IrZrSi (space group #62) was studied in DFT-r2SCAN, where its density equals 10.75 g/cm³, its energy above competing phases equals -117 meV/atom, its cohesive energy equals 7.02 eV/atom and its states at Fermi level equals 0.57 per eV per atom.
Within DFT-r2SCAN, an Al4La(112) slab (space group #139) is found to have an adsorption energy of O by r2SCAN of -1.917 eV.
an InCd2CuS4(010) slab (space group #8) was studied in DFT-r2SCAN, where its surface energy equals 0.43 J/m2.
TiPt2Cu (space group P4/mmm) was studied in DFT-r2SCAN, where its shear modulus equals 60 GPa and its Young's modulus equals 166 GPa.
Within DFT-r2SCAN, Sc5Zr4N10 (space group C2/m) is found to have an elongation of the equilibrium shape of 1, a flatness of the equilibrium shape of 1.03, a share of the equilibrium shape on its main form of face of 34 %, a mean surface energy of the equilibrium shape of 1.34 J/m², a formation energy of a 5 nm particle of -1.845 eV per atom and a sphericity of the equilibrium shape of 0.81.
WY8Si7O28 (space group #8) was studied in r2SCAN0, where its energy of formation equals -3.45 eV/atom.
Within r2SCAN+rVV10, CuHg2AlS4 (space group I-42m) is found to have a density of 5.97 g/cm³, an energy above competing phases of 36 meV/atom and a cohesive energy of 3.27 eV/atom.
The (10-10) surface of wurtzite ZnO (space group P63mc) was studied in DFT-r2SCAN, where its ionization energy equals 5.87 eV. When it is measured, the ionisation energy is 7.82 eV ((10-10) face).